Simulation summary

LDA predicts that tetragonal Li2BiH5 (I4/m) has an E_f of 0.08 eV per atom. PBE predicts that cubic FeZrF6 (fixed MnZrF6 cell) has a net magnetic moment μ of 0.50 μ_B/atom. When CuAlO2 (P63/mmc) is measured, the volume is 9.99 Å³/atom (diffraction). LDA predicts that 2H-copper aluminum dioxide (P63/mmc) has a cell volume per atom of 9.6 A^3/atom. PBE+U predicts that orthorhombic Eu2RhHg2Ge5 (Ibam) has a length of lattice vector a of 10.92 Å, a lattice parameter b of 12.81 Å and a c of 6.516 Å. LDA+SOC gives a two-dimensional (2D) nanosheet of LiBiBr4 (both in-plane lattice constants changed by +1%) a calculated lowest direct band-gap energy E_dir of 2.167 eV. r²SCAN gives triclinic ordered Ba0.25Sr0.75CrO3 (P1) a largest single-site spin moment (m_max) of 2.000 Bohr magnetons. When In (I4/mmm) is measured, the volume is 26.14 Å³/atom (diffraction). LDA predicts that hcp In (P63/mmc) (started as hcp) has a cell volume per atom of 24.7 A^3/atom. Experiment gives Mg3Sb2 (P-3m1) a volume of 26.18 Å³/atom (diffraction). PBE+D3 predicts that alpha-trimagnesium diantimonide has a cell volume per atom of 25.8 A^3/atom.